Hf1 Si2 Ta2 Zr1 (#8) was studied in HSE03, where its cell volume per atom equals 17.3 A^3/atom. In experiments on C2 Hg1 N2 S2 (C2/m) at ambient pressure, the volume is 20.12 Å³/atom (diffraction). C2 Hg1 N2 S2 (#12) (pressure: 1.5 GPa) was studied in rVV10, where its cell volume per atom equals 18.3 A^3/atom. Within HISS, Al2 Cu1 Ni1 (#160) is found to have a cell volume per atom of 12.8 A^3/atom. Within r²SCAN, As1 Li2 Rb1 (#166) is found to have a cell volume per atom of 25.4 A^3/atom. InGa2AlAs4 (Amm2) (-1% uniaxial strain along [100]) was studied in HSE06, where its cell volume per atom equals 24.1 A^3/atom. Ag1 K1 Po1 (#129) was studied in rSCAN, where its cell volume per atom equals 32.9 A^3/atom. Within r²SCAN, Ge1 Hf1 O8 Zr2 (#10) is found to have a cell volume per atom of 11.9 A^3/atom. Within HISS, TaNbW6 (P4/mmm) is found to have a cell volume per atom of 16.1 A^3/atom. Within HSE06, C4 Mo1 Ti6 W1 (#160) is found to have a cell volume per atom of 12.6 A^3/atom. S3 Se4 Sn8 Te1 (#160) was studied in PBEsol, where its cell volume per atom equals 25.8 A^3/atom. CsKRb2Mg4P4 (I4mm) (+2% biaxial strain in the (100) plane) was studied in LDA, where its cell volume per atom equals 26.5 A^3/atom. C3 Ge1 Sn1 Ti3 (#38) was studied in HSE06, where its cell volume per atom equals 16.0 A^3/atom. Mg2STe (P3m1) was studied in rSCAN, where its cell volume per atom equals 27.8 A^3/atom. Within rVV10, Mo1 S8 Ti1 W2 (#156) is found to have a cell volume per atom of 18.8 A^3/atom. Within PET-MAD-S 1.6 (machine-learned potential), antiperovskite Sc3AlC (#221) is found to have a cell volume per atom of 18.2 A^3/atom. Within PBEsol, ScAlN2 (P-4m2) (at 3 GPa) is found to have a cell volume per atom of 12.1 A^3/atom. Cs2 F4 O2 W1 (#12) was studied in SCAN+rVV10, where its cell volume per atom equals 18.3 A^3/atom. Within PBEsol, Al2 Ca1 Mg1 Pt2 (#164) is found to have a cell volume per atom of 18.5 A^3/atom. InAlBP3 (Cm) was studied in PET-OMat-S (machine-learned potential), where its cell volume per atom equals 18.9 A^3/atom. Within r²SCAN+SOC, SrCaF4 (Cmmm) is found to have a cell volume per atom of 17.6 A^3/atom. As measured, Si (Ia-3) has a volume of 18.26 Å³/atom (diffraction). BC8 silicon was studied in PET-OMat-S (machine-learned potential), where its cell volume per atom equals 18.4 A^3/atom. Zn2SbBr (I-42d) was studied in PBEsol, where its cell volume per atom equals 27.7 A^3/atom. Within LDA, K3 Li1 O2 (#224) is found to have a cell volume per atom of 17.7 A^3/atom. Cd5HgSe4Te2 (P3m1) was studied in PBEsol, where its cell volume per atom equals 30.2 A^3/atom. Experiment gives Li2ZrF6 (P-31m) a volume of 11.09 Å³/atom (diffraction). Li2ZrF6 (P-31m) was studied in r²SCAN, where its cell volume per atom equals 10.9 A^3/atom. Within TPSS, C4 Cu1 Ga1 N4 (#215) is found to have a cell volume per atom of 20.2 A^3/atom. Within HSE06, Pb3SnS2Se2 (Cmmm) is found to have a cell volume per atom of 27.5 A^3/atom. Within r²SCAN, zinc orthostannate (Zn2SnO4) (#74) is found to have a cell volume per atom of 11.7 A^3/atom. Experiment gives Ag3 N1 O3 S1 (P213) a volume of 15.58 Å³/atom (diffraction). Within PBEsol, Ag3 N1 O3 S1 (#161) is found to have a cell volume per atom of 14.1 A^3/atom. Ge1 Nb1 Ta1 (#69) was studied in PBEsol, where its cell volume per atom equals 16.6 A^3/atom. Experimentally, unstrained Ta2O5 (Pmmm) has a volume of 12.73 Å³/atom (diffraction). tantalum pentoxide (Ta2O5) (#59) (under uniaxial strain of -1.5% in the [010] direction) was studied in GAM, where its cell volume per atom equals 14.2 A^3/atom. O4 Sn1 Te1 (#198) was studied in HSE06, where its cell volume per atom equals 18.3 A^3/atom.